Computed values

- RuZn7 (space group Fm-3m, no. 225), -1% uniaxial strain along [001]: PET-MAD-S 1.6 (machine-learned potential) average volume per atom 13.8 Å³/atom
- TiAu2 (space group I4/mmm, no. 139): SOGGA average volume per atom 16.2 Å³/atom [expt.: volume 16.74 Å³/atom (diffraction)]
- TiTaNiAl5 (space group P2, no. 3): EAM (force field) (remark: doubtful: it relaxed to a cell whose proportions differ from the given one's by over 8%) average volume per atom 16.1 Å³/atom
- CsGeO6Br (space group P312, no. 149): vdW-DF3-opt2 average volume per atom 16.0 Å³/atom
- Al3N2As (space group Cmc2_1, no. 36): TM average volume per atom 13.3 Å³/atom
- Nb6FePd (space group Pm-3): PET-OMat-S (machine-learned potential) average volume per atom 17.1 Å³/atom
- Cd5Hg2Se7 (space group R3m, no. 160): Stillinger-Weber (force field) average volume per atom 27.8 Å³/atom
- lithium aluminum diselenide (space group Aem2, no. 39): r2SCAN average volume per atom 23.2 Å³/atom
- CdMoF6 (space group R-3, no. 148): PET-OMat-S (machine-learned potential) (remark: doubtful: it relaxed to a cell whose proportions differ from the given one's by over 8%) average volume per atom 16.9 Å³/atom
- K2SnAs2 (space group Ibam, no. 72), +0.8% uniaxial strain along [010]: HSE06 average volume per atom 34.3 Å³/atom
- SnPbSi4CGe5 (space group R3, no. 146), +1.6% biaxial strain in the (0001) plane: PET-MAD-S 1.6 (machine-learned potential) average volume per atom 22.0 Å³/atom
- Ti8Re (space group I4/mmm, no. 139): PET-OMat-S (machine-learned potential) average volume per atom 16.9 Å³/atom
- Nb2MoGa2 (space group P4/mbm, no. 127): r2SCAN average volume per atom 16.1 Å³/atom
- HfV3Cd2C2 (space group P3m1, no. 156): PBEsol average volume per atom 14.0 Å³/atom
- calcite-type nickelous carbonate: MACE-MPA-0 (machine-learned potential) (remark: not the ground state) average volume per atom 9.2 Å³/atom [expt.: volume 8.98 Å³/atom (diffraction)]
- Mn4Co8ZnIn3 (space group Pm-3m), -1% biaxial strain in the (110) plane: PBEsol average volume per atom 12.1 Å³/atom
- LuZnGe (space group P6_3/mmc, no. 194): rev-vdW-DF2 average volume per atom 18.9 Å³/atom
- HfCrN (space group P4/nmm, no. 129), +2% uniaxial strain along [001]: r²SCAN+rVV10 average volume per atom 11.9 Å³/atom
- beta-indium(II) selenide: LDA average volume per atom 28.4 Å³/atom
- Ba2CoPtN (space group P4/mmm), at 4 GPa: r2SCAN average volume per atom 21.8 Å³/atom
- Sr2Os4GeP3 (space group Amm2, no. 38): MACE-MPA-0 (machine-learned potential) average volume per atom 19.1 Å³/atom
- ScInN2 (space group Cm): MACE-MPA-0 (machine-learned potential) average volume per atom 12.3 Å³/atom
- CsKNa2Te2 (space group I-4m2, no. 119): MACE-MPA-0 (machine-learned potential) average volume per atom 38.2 Å³/atom
- C16H22O8 (space group P-1, no. 2), at 3 GPa: PET-OMat-S+D3(BJ) (machine-learned potential) average volume per atom 7.9 Å³/atom [expt.: C16H22O8 (P-1) at ambient pressure: volume 9.77 Å³/atom (293 K, diffraction)]
- Sc5IrIn4 (space group P4/mmm): r2SCAN average volume per atom 21.3 Å³/atom
- RbZn2I5 (space group C2): HSE06 average volume per atom 44.3 Å³/atom
- FeCr2S4 (space group Fd-3m): PET-OMat-S (machine-learned potential) average volume per atom 17.7 Å³/atom [expt.: volume 17.83 Å³/atom (diffraction)]
- cubic dipotassium hexachlororhenate, -1.5% uniaxial strain along [001]: r2SCAN (remark: not the ground state) average volume per atom 26.4 Å³/atom [expt.: unstrained K2ReCl6 (Fm-3m): volume 26.64 Å³/atom (diffraction)]
- LaInAl2O6 (space group R32): r2SCAN average volume per atom 10.5 Å³/atom
- ZrSnS4 (space group P-4m2, no. 115): PET-OMat-S (machine-learned potential) average volume per atom 24.2 Å³/atom
- Pd6AuCu2Sn3 (space group Pmmm, no. 47), -1.5% biaxial strain in the (010) plane: BEEF-vdW average volume per atom 16.6 Å³/atom
- V2Pt3 (space group Immm, no. 71): r2SCAN average volume per atom 14.3 Å³/atom